- cubic Hf3Ge (Pm-3n, cubic): PET-OMAD-S (machine-learned potential) volume 19.4 Å³ per atom
- cubic WPdSi (F-43m, cubic): PET-OMat-S (machine-learned potential) volume 17.2 Å³ per atom
- hexagonal LaInGe (P63/mmc, hexagonal): PET-OMAD-S (machine-learned potential) volume 25.9 Å³ per atom
- tetragonal InAl3N2As2 (P-4m2, tetragonal): PET-OMAD-S (machine-learned potential) volume 16.5 Å³ per atom
- ZnO (F-43m): PET-OMat-S (machine-learned potential) volume 12.4 Å³ per atom [experimental value: ZnO (P63mc): volume = 11.90 Å³/atom (293 K, diffraction)]
- NiB (Cmcm): CHGNet 0.3.0 (machine-learned potential) volume 8.0 Å³ per atom [experimental value: volume = 8.02 Å³/atom (diffraction)]
- orthorhombic ZnSe (Cmc21, orthorhombic): PET-OMAD-S (machine-learned potential) volume 22.4 Å³ per atom [experimental value: ZnSe (F-43m): volume = 22.55 Å³/atom (diffraction)]
- GaAl2N3 (I4/mmm): PET-OMat-S (machine-learned potential) volume 8.9 Å³ per atom
- ZnTe: PBE+D3(BJ) volume 28.2 Å³ per atom [experimental value: volume = 28.08 Å³/atom (diffraction)]
- GaP, at 1 GPa: r²SCAN volume 20.3 Å³ per atom [experimental value: GaP (F-43m) at ambient pressure: volume = 20.24 Å³/atom (diffraction)]
- cubic HfPtSi (F-43m, cubic), (111) in-plane biaxial strain of -0.75%: rSCAN volume 18.4 Å³ per atom [experimental value: unstrained HfPtSi (Pnma): volume = 15.91 Å³/atom (diffraction)]
- cubic Ca3NSb (Pm-3m, cubic): GGA-PBEsol volume 22.3 Å³ per atom [experimental value: volume = 22.87 Å³/atom (diffraction)]
- chalcopyrite CdGeAs2 (I-42d, tetragonal): GGA-PBEsol volume 25.1 Å³ per atom
- WCSi (I4mm): GGA-PBEsol volume 11.8 Å³ per atom
- TaNi2 (I4/mmm): GGA-PBEsol volume 12.8 Å³ per atom [experimental value: volume = 13.23 Å³/atom (diffraction)]
- AlN, (0001) in-plane biaxial strain of +0.5%: PBE+D4 volume 10.5 Å³ per atom [experimental value: unstrained AlN (P63mc): volume = 10.43 Å³/atom (diffraction)]
- trigonal Ta3VC2 (P3m1, trigonal): RPBE volume 13.5 Å³ per atom
- trigonal Nb2Mo (P-3m1, trigonal): r²SCAN volume 17.1 Å³ per atom
- wurtzite InAs: revPBE volume 30.9 Å³ per atom [experimental value: InAs (F-43m): volume = 27.79 Å³/atom (diffraction)]
- Sn3PbTe4 (Pm-3m): WC volume 32.1 Å³ per atom
- rutile SnO2, (001) in-plane biaxial strain of -1.5%: GGA-PBEsol volume 12.0 Å³ per atom [experimental value: unstrained SnO2 (P42/mnm): volume = 11.91 Å³/atom (diffraction)]
- orthorhombic VAlB (Cmcm, orthorhombic): PET-OMAD-S (machine-learned potential) volume 10.7 Å³ per atom
- tetragonal RuIrSi2 (P4/mmm, tetragonal): r²SCAN volume 12.9 Å³ per atom
- altaite (PbTe): LDA volume 32.3 Å³ per atom [experimental value: volume = 33.73 Å³/atom (diffraction)]
- hcp Y (P63/mmc, hexagonal), at 1 GPa: GGA-PBE volume 32.0 Å³ per atom [experimental value: Y (P63/mmc) at ambient pressure: volume = 33.18 Å³/atom (diffraction)]
- cristobalite-type BAsO4 (I-4, tetragonal), at 10 GPa: PET-OMat-S (machine-learned potential) volume 10.4 Å³ per atom [experimental value: BAsO4 (I-4) at ambient pressure: volume = 11.26 Å³/atom (diffraction)]
- tetragonal Al2BP3 (I-4m2, tetragonal), [100] axis strained uniaxially by +1%: GGA-PBEsol volume 17.3 Å³ per atom
- cubic Na3Sb: MS2 volume 25.8 Å³ per atom [experimental value: Na3Sb (P63/mmc): volume = 29.48 Å³/atom (diffraction)]
- rhombohedral KO3Br (R3m, rhombohedral): SevenNet-0 (machine-learned potential) volume 18.5 Å³ per atom [experimental value: volume = 16.95 Å³/atom (diffraction)]
- hexagonal Li3P (P63/mmc), +1.5% biaxial strain in the (11-20) plane: PBE+D3 volume 14.5 Å³ per atom [experimental value: unstrained Li3P (P63/mmc): volume = 14.63 Å³/atom (167 K, diffraction)]
- rhombohedral Ba2PCl (R-3m, rhombohedral): GGA-PBEsol volume 33.9 Å³ per atom [experimental value: volume = 35.15 Å³/atom (diffraction)]
- trigonal Sn3STe2 (P-3m1, trigonal): revTPSS volume 28.9 Å³ per atom